{"formula": "CdIn₂Se₂Te₂", "sg": "C2, no. 5", "xc": "HSE", "theoretical electronic band gap [eV]": 1.27}
{"formula": "cubic ZnS", "case": "-1% biaxial strain in the (111) plane", "xc": "GGA-PBEsol", "theoretical smallest direct gap [eV]": 2.096, "measured": "unstrained ZnS (β, F-43m): band gap = 3.6 eV (0 K)"}
{"formula": "CuAu-ordered Ga₀.₅Al₀.₅N", "xc": "PET-OMat-S (machine-learned potential)", "relative total energy (Pmn21 phase taken as zero) [meV/atom]": 9.24}
{"formula": "ordered Ge₀.₁₂₅Si₀.₈₇₅", "sg": "R3m, no. 160", "xc": "GGA-PBEsol", "hole conductivity effective mass (directional harmonic mean) [m0]": 0.201}
{"formula": "alpha-WC", "xc": "revPBE", "average volume per atom [Å³ per atom]": 10.6, "measured": "volume = 10.38 Å³/atom (diffraction)"}
{"formula": "NbWO₅", "sg": "Amm2, no. 38", "xc": "GGA-PBE", "remark": "doubtful", "electronic density of states near the Fermi level (within about 0.4 eV) [states/eV per atom]": 0.364}
{"formula": "Gd₂YO₂", "sg": "I4/mmm, no. 139", "xc": "MACE-MPA-0 (machine-learned potential)", "lowest ω_opt(Γ) (< 0 if imaginary) [1/cm]": 60.74}
{"formula": "CuCrS₂", "sg": "R3m, no. 160", "case": "+1% biaxial strain in the (0001) plane", "xc": "GGA-PBEsol", "largest single-site spin moment (m_max) [μB]": 2.619, "strain energy per atom [meV/atom]": 1.253, "measured": "unstrained CuCrS2 (R3m): ordered moment = 2.37 μB (for Cr, by neutron diffraction)"}
{"formula": "Zr2Ta3N5", "sg": "I4/mmm", "xc": "PET-OMat-S (machine-learned potential)", "average volume per atom [Å³ per atom]": 11.3}
{"formula": "Si₂CGe", "sg": "Pmn2₁, no. 31", "xc": "PBE+D3", "remark": "doubtful: it includes the strain energy of another functional's geometry", "formation enthalpy [eV per atom]": 0.18}
{"formula": "CoNiSi₂", "sg": "Pmc2₁, no. 26", "xc": "GGA-PBEsol", "formation enthalpy [eV per atom]": -0.62}
{"formula": "BiSbTe₃", "case": "sheet, +1.5% biaxial strain in its plane", "xc": "rSCAN", "electron affinity χ [eV]": 4.52}
{"formula": "ordered Cd₀.₇₅Hg₀.₂₅Se", "sg": "P3m1, no. 156", "xc": "Stillinger-Weber (force field)", "average volume per atom [Å³ per atom]": 27.8}
{"formula": "Sn₂SiGeO₈", "sg": "Cmmm, no. 65", "xc": "GGA-PBEsol", "lattice parameter a [Å]": 6.361, "b lattice parameter [Å]": 6.488, "lattice parameter c [Å]": 6.013, "D_calc [g/cc]": 6.238, "mean nearest-neighbour distance [Å]": 1.864, "minimum first-shell distance around Si [Å]": 1.788}
{"formula": "TiRu₂Ag", "sg": "P4/mmm, no. 123", "xc": "WC", "electronic density of states near the Fermi level (within about 0.2 eV) [states/eV per atom]": 1.153, "average Fermi velocity [10⁵ m/s]": 3.102}
{"formula": "WTe₂", "case": "sheet, +4% uniaxial strain in its plane, at right angles to a shortest lattice vector, other dimensions held", "xc": "GGA-PBE", "remark": "doubtful", "strain energy per atom [meV/atom]": 19.70}
{"formula": "MgCd₃Zn₂O₆", "sg": "Cm, no. 8", "xc": "PBE+D3(BJ)", "electron effective mass m* [m0]": 0.11}
{"formula": "GaAlO3", "sg": "R32", "case": "+1.5% biaxial strain in the (0001) plane, other dimensions held", "xc": "GGA-PBEsol", "lowest ω_opt(Γ) (< 0 if imaginary) [1/cm]": 178.8, "mean electronic dielectric constant ε_∞": 3.858, "n_avg (long-wavelength limit, mean over directions)": 1.964, "refractive index difference n_e − n_o": -0.036}
{"formula": "L10 FeNi", "sg": "P4/mmm", "case": "at 10 GPa", "xc": "AM05", "electronic density of states near the Fermi level (within about 0.2 eV) [states/eV per atom]": 0.627, "average Fermi velocity [10⁵ m/s]": 4.351, "electron spin polarization in an energy window around E_F [%]": -24.66, "largest single-site spin moment (m_max) [μB]": 2.442, "measured": "FeNi (alloy, Fm-3m) at ambient pressure: ordered moment = 2.6 μB (for Fe, neutron diffuse scattering)"}
{"formula": "InAlN2", "sg": "P3m1", "case": "at 15 GPa", "xc": "GW (G0W0@PBE)", "theoretical smallest direct gap [eV]": 2.230, "measured": "Al0.5In0.5N (alloy, wurtzite, P63mc): optical gap = 2.56 eV (film, sputtered on sapphire, degenerate n-type 10^20-10^21 cm-3, Burstein-Moss shifted)"}
{"formula": "Cr₁₂B₃As₂P₄", "sg": "Pm, no. 6", "xc": "GGA-PBE", "formation enthalpy [eV per atom]": -0.24}
{"formula": "In3GaN3As", "sg": "Amm2", "case": "+4.5% shear strain between [001] and [100]", "xc": "GGA-PBEsol", "strain energy per atom [meV/atom]": 5.787, "shear component of the stress tensor [GPa]": 2.420}
{"formula": "InHF2", "sg": "P4/mmm", "case": "on the lattice of ScHF2", "xc": "HSEsol", "theoretical smallest direct gap [eV]": 3.887}
{"formula": "PdAuSn8", "sg": "C222", "xc": "DFT-LDA", "first-shell Pd bond distance (max.) [Å]": 2.771}